barium orthovanadate (Ba3V2O8) (space group R-3m, rhombohedral), r²SCAN-relaxed geometry by DD-r²SCANH with spin-orbit coupling -> calculated least direct gap 6.83 eV [lab value: optical gap 4.0 eV (rhombohedral, fundamental absorption boundary, optical absorption)]
spherocobaltite (cobalt(II) carbonate) by HSEsol -> calculated least direct gap 4.49 eV
triclinic ruthenium tetraphosphide by r²SCAN0 -> calculated least direct gap 3.00 eV [lab value: band gap 0.64 eV (h, triclinic, powder, 400 to 550 K, thermal gap, twice the resistivity activation energy, resistivity vs temperature)]
WOCl4 (space group I4) by HSE06, corrected for spin-orbit coupling -> calculated least direct gap 3.09 eV
bismuth oxide iodate (BiO(IO3)) (space group Pca2_1, orthorhombic) by PBEsol -> calculated least direct gap 2.50 eV
CaTe2O5 (space group P2_1/c, monoclinic) by r²SCAN+rVV10, corrected for spin-orbit coupling -> calculated least direct gap 3.81 eV
CuFeSe2 (space group P-42m) by revPBE -> calculated least direct gap 0.46 eV
B1 sodium fluoride by r²SCAN0 -> calculated least direct gap 10.05 eV [lab value: band gap 11.5 eV]